ZrN (Fm-3m): theory against experiment

Formation energy. Calculations give -1.91 eV/atom with a learned potential, on a structure that the potential relaxed and DFT didn't, by a learned potential, on a structure that it relaxed and DFT didn't. Measurements give -87 kcal/mol, or -1.89 eV/atom (formation enthalpy, 298 K), -368.4 kJ/mol, or -1.909 eV/atom (formation enthalpy, 298 K), -365.3 kJ/mol, or -1.8928 eV/atom (formation enthalpy, 298.15 K) and -365.5 kJ/mol, or -1.894 eV/atom (formation enthalpy, 298 K).

Volume. Calculations give 11.84 Å³/atom with a learned potential, on a structure that the potential relaxed and DFT didn't, by a learned potential, on a structure that it relaxed and DFT didn't. Experiment gives 11.99 Å³/atom (diffraction).